bismuthyl iodate (space group Pca2₁, #29), on the r2SCAN+rVV10 structure
functional: QSGW
calculated band gap Eg: 4.8 eV
measured: band gap 3.0 eV (powder, UV-vis diffuse reflectance)

BaMn₂P₂ (space group I4/mmm, #139)
functional: vdW-DF2
calculated band gap Eg: 0.1 eV

rock-salt NaBr (space group Fm-3m)
functional: HSEsol
calculated band gap Eg: 5.3 eV
measured: band gap 7.1 eV

chalcopyrite copper gallium ditelluride, on the r2SCAN+rVV10 structure
functional: PBE0
calculated band gap Eg: 2.0 eV
measured: band gap 1.18 eV (chalcopyrite)

CsLu₇Se₁₁ (space group Cmce, #64), on the r2SCAN+rVV10 structure
functional: PBE0
calculated band gap Eg: 2.9 eV

zinc-blende ZnTe, on the r2SCAN+rVV10 structure
functional: an optimally tuned hybrid with spin-orbit coupling
calculated band gap Eg: 2.4 eV
measured: band gap 2.25 eV (cubic, 300 K)

Li₂ZnGe (space group F4̄3m, #216)
functional: HSE06+D3
calculated band gap Eg: 0.4 eV

ThOTe (space group P4/nmm), on the r2SCAN structure
functional: r2SCANh
remark: it relaxed far from the starting structure
calculated band gap Eg: 1.6 eV
measured: optical gap 1.45 eV (at an unstated temperature, by optical absorption, on a single crystal)

ilmenite nickel titanium trioxide, on the r2SCAN+U structure
functional: G0W0@r2SCAN
calculated band gap Eg: 3.7 eV

chalcopyrite zinc silicon diarsenide
functional: PBE0
calculated band gap Eg: 2.4 eV
measured: band gap 1.7 eV (chalcopyrite, 300 K, direct)

CsCuS6 (space group P-1)
functional: vdW-DF-cx
calculated band gap Eg: 0.8 eV
measured: band gap 2.2 eV

AgAuTe4 (space group P2/c)
functional: HSEsol
calculated band gap Eg: 0.0 eV
measured: band gap 0 eV (metallic, no gap)

LBO (LBO) (space group Pna2₁, #33), on the r2SCAN structure
functional: DD-RSH-CAM
calculated band gap Eg: 11.1 eV
measured: optical gap 8.0 eV (single crystal, absorption edge at 155 nm)

Hg3AsS4Cl (space group P63mc), on the r2SCAN structure
functional: G0W0@r2SCAN, plus r2SCAN's shift by spin-orbit coupling
calculated band gap Eg: 2.6 eV
measured: band gap 2.41 eV (optical absorption)

LiBa₄Ga₅Se₁₂ (space group P4̄2₁c, #114), on the r2SCAN+rVV10 structure
functional: G0W0@r2SCAN
calculated band gap Eg: 3.5 eV

rock-salt KCl (space group Fm-3m)
functional: B3LYP
calculated band gap Eg: 6.6 eV
measured: band gap 8.4 eV (rocksalt)